Computed values

When tetragonal Ga2Co4Mn2C (I4/mmm) is calculated with DFT-PBEsol, the V/N is 11 Å³/atom.

When monoclinic In4Au5Ag3Mg2Ca2 (Cm) is calculated with PET-OMat-S (machine-learned potential), the V/N is 21 Å³/atom.

We ran PET-MAD-S 1.6 (machine-learned potential) on RhCu5 (P4/mmm) and found that its V/N is 12 Å³/atom.

When Heusler AlNi2Ta is calculated with r2SCAN+rVV10, the V/N is 13 Å³/atom.

When orthorhombic CuAgCs2Br3Cl3 (Fmm2) is calculated with SG4, the V/N is 29 Å³/atom.

We ran DFT-PBEsol on orthorhombic TiZr2O4 (Fmmm) and found that its V/N is 12 Å³/atom.

We ran DFT-r2SCAN on Zr7ScPb8 (Cm) and found that its V/N is 25 Å³/atom.

When tetragonal MnTiTe8 (P422) is calculated with PET-OMat-S (machine-learned potential), the V/N is 30 Å³/atom.

When hexagonal Mg3Ba (P6_3/mmc) is calculated with DFT-PBEsol, the V/N is 32 Å³/atom.

When hexagonal CoHfYAs2 (P6_3mc) is calculated with DFT-r2SCAN, the V/N is 19 Å³/atom.

When niobium trisulfide-I (P-1) is calculated with rev-vdW-DF2, the V/N is 19 Å³/atom.

We ran rev-vdW-DF2 on monoclinic Sb8Se5STe6 (Cm) and found that its V/N is 29 Å³/atom.

We ran rev-vdW-DF2 on monoclinic Sb2Bi2Se3Te3 (Cm) and found that its V/N is 31 Å³/atom.

When rhombohedral IrSr6Ba8 (R-3) is calculated with DFT-PBEsol, the V/N is 53 Å³/atom.

When monoclinic Cr2Cu2Ba2Te5S (Pm) is calculated with SevenNet-0 (machine-learned potential), the V/N is 28 Å³/atom.

We ran EAM (force field) on hexagonal Au3Cu (P6_3/mmc) and found that its V/N is 15 Å³/atom. In experiments on Au3Cu (Pm-3m), the volume is 15.76 Å³/atom (diffraction).